DFT results

| Formula | Symmetry | Case | Theory | Remark | Result | expt. |
|---|---|---|---|---|---|---|
| ordered GeS0.5Se0.5 | No. 26 | atomically thin sheet, 2L | GLLB-SC | - | theoretical smallest direct gap 2.091 eV | bulk GeS0.5Se0.5 (alloy, Pnma): smallest direct gap = 1.38 eV (polarised absorption and photoreflectance) |
| TiTe2 (titanium(IV) telluride) | No. 186 | neutral hydrogen interstitial defect, 24-atom host supercell, Te-rich regime | HSE06+D3(BJ) | doubtful: it includes the strain energy of another functional's geometry | formation energy 0.85 eV | - |
| Ca2SnGeTe4 | No. 10 | neutral tellurium-on-germanium antisite, 32-atom supercell, elemental reference states | HSE06 hybrid DFT | doubtful: it includes the strain energy of another functional's geometry | formation energy 1.43 eV | - |
| TiMnFe4 | No. 216 | neutral iron vacancy, cell size N_atoms = 24 | r2SCAN meta-GGA | doubtful | density of states within about 0.4 eV of the Fermi level 0.641 states/eV per atom; spin polarisation near the Fermi level -34.91 %; net spin moment of the cell 45.6 μB; largest spin moment on one atom 3.699 μB | - |
| SrLa4Te5 | No. 139 | - | AM05 | doubtful: it includes the strain energy of another functional's geometry | formation energy -1.60 eV/atom | - |
| Mg3RhAl3Si2 | No. 157 | neutral boron interstitial defect, cell size N_atoms = 54 | HSE06 hybrid DFT | - | density of states within about 0.4 eV of the Fermi level 0.260 states/eV per atom | - |
| ordered Cs2.5K0.5Bi | No. 187 | neutral potassium-on-cesium antisite (next to 3 Bi and 6 Cs), cell size N_atoms = 32 | HSE06 hybrid DFT | - | theoretical widest gap near the Fermi level 0.237 eV; theoretical gap between filled and empty levels 0.237 eV | - |
| Ca2RuPt3Si4 | P-4m2 | neutral Pt vacancy (4-fold site), 40-atom cell, from the pure elements | r2SCAN meta-GGA | - | formation energy 3.59 eV | - |